the Re-Al compound ReAl2 (Fddd) was studied in r²SCAN (remark: the magnetic order is undecided), where its largest atom-resolved magnetic moment equals 0.40 Bohr magnetons, its spontaneous magnetization equals 0.14 T, its absolute DOS spin polarization at EF equals 25 % and its energy change from FM to the most stable non-FM ordering equals 5 meV per magnetic atom. Within HSE06, as a correction to r2SCAN+rVV10, the (100) surface plane of Ag2GeS2Se (Cmc2_1) (atoms: as cut) is found to have an ionization energy (HSE06) of 5.41 eV and an electron affinity (EA) from the HSE06 hybrid functional of 3.83 eV. B3LaNiO7 (Cmme) was studied in r2SCAN+U+rVV10, where its shear modulus G equals 126 GPa and its elastic modulus (E) equals 315 GPa. Cs4AuCl3 (Cmmm) was studied in r2SCAN+rVV10, where its ρ equals 4.08 g cm⁻³, its E_compound − E_competing phases equals 60 meV atom⁻¹ and its cohesive energy equals 3.13 eV per atom. Within r²SCAN, the (0001) surface of Cs2GeTe3O12 (R-3m) (remark: may be polar) is found to have a surface energy per unit area of 1.09 J m-2. Within r2SCAN+rVV10, the cesium platinum selenide CsPt2Se3 (R-3m) is found to have an E_form of -0.76 eV per atom. B2C2Ce (P4/mbm) was studied in r²SCAN, where its elongation of the equilibrium crystal shape equals 1, its flatness of the Wulff construction equals 1.11, its Wulff area fraction of the main facet family equals 41 %, its Wulff-averaged surface energy equals 1.64 J m-2, its formation energy ΔEf for a 5 nm crystallite equals -0.377 eV per atom and its sphericity of the Wulff shape equals 0.95. huanzalaite (magnesium tungstate) was studied in r2SCAN+U, where its bulk modulus B equals 150 GPa. Measurements on it find a bulk modulus of 144 GPa (single crystal, high-pressure single-crystal diffraction of Macavei and Schulz). shandite-type Pd3S2Tl2 was studied in r²SCAN, where its bulk modulus B equals 61 GPa. Interstitial Au in PdSe2 (C2/c) was studied in the study of a defect (r2SCAN, against HSE06's band edges), where its defect formation energy E_f (EF at midgap, most favorable chemical potentials) equals 1.37 eV and its interstitial formation energy at mid-gap (elemental reference) equals 1.29 eV. Within r²SCAN, the sodium barium silver hydride NaBaAgH4 (P3m1) is found to have a mean atomic volume of 15.5 Å³/atom. The (110) surface plane of Zr-Ti-Co compound ZrTi2Co3 (P4/mmm) was studied in r²SCAN, where its adsorption energy E_ads of H at the r2SCAN level equals -0.96 eV, its adsorption energy E_ads of O at the r2SCAN level equals -2.71 eV and its E_ads(H) − E_ads(O) (r2SCAN) equals 1.76 eV. CGa3GeN3 (Pm) was studied in HSE06, where its theoretical bandgap equals 3.23 eV. HfZrO4 (P21/c) was studied in HSE06 (remark: without LO-TO splitting), where its highest-frequency Γ mode without LO–TO splitting equals 795 cm^-1. Within r²SCAN, auricupride (AuCu3) is found to have a ρ of 12.30 g cm⁻³, an E_compound − E_competing phases of -10 meV atom⁻¹ and a D(EF) of 0.26 per eV per atom. The H_i defect in ordered BeGeAs0.5P1.5 (C2) was studied in the study of a defect in DD-RSH-CAM (with r2SCAN's lattice and size correction), where its EA − E_VBM of the defect (DD-RSH-CAM) equals 1.22 eV, its distance of the deepest charge transition level from the closer band edge, calculated with DD-RSH-CAM equals 0.33 eV, its DD-RSH-CAM donor ionization energy of interstitial hydrogen (level below EC) equals 0.33 eV and its DD-RSH-CAM formation energy of H_i⁺ at the VBM referenced to H2 gas equals 1.05 eV. Within r²SCAN, the neutral v_O defect in barium manganese ruthenium oxide Ba2MnRuO6 (R-3m) (O-rich) is found to have a defect formation enthalpy ΔHf of 3.13 eV. Within r2SCAN+rVV10, FIn16O24 (R-3) (no spin) is found to have a ρ of 7.10 g cm⁻³, a cohesive energy of 4.58 eV per atom and a D(EF) of 0.456 per eV per atom. Within r²SCAN, the (112) surface of Ce3O2Se3 (I4/mmm) is found to have a surface energy per unit area of 0.66 J m-2. Within r²SCAN, the platinum copper germanide Pt2Cu5Ge (Pbam) is found to have an E_form of -0.19 eV per atom. the potassium neodymium copper sulfide KNd2CuS4 (Cmcm) was studied in HSE06 (remark: 4f levels left out), where its theoretical minimum direct energy gap equals 1.86 eV and its theoretical Eg^SOC equals 1.74 eV. Within r²SCAN, the Sc-Al compound Sc2Al3 (Fdd2) is found to have a bulk modulus B of 83 GPa. Within the study of adsorption in HSE06+D4 (starting from r2SCAN's structures), the (131) surface plane of hafnium titanium nitride Hf5TiN6 (C2/m) is found to have a ΔE_ads(CO) at the HSE06-D4 level of -1.21 eV. Within the study of a defect in HSE06 (with r2SCAN's lattice and size correction), the W_Ba defect in barium indate (Ba2In2O5) (Ima2) is found to have a deepest defect level from the nearest band edge (HSE06) of 1.07 eV.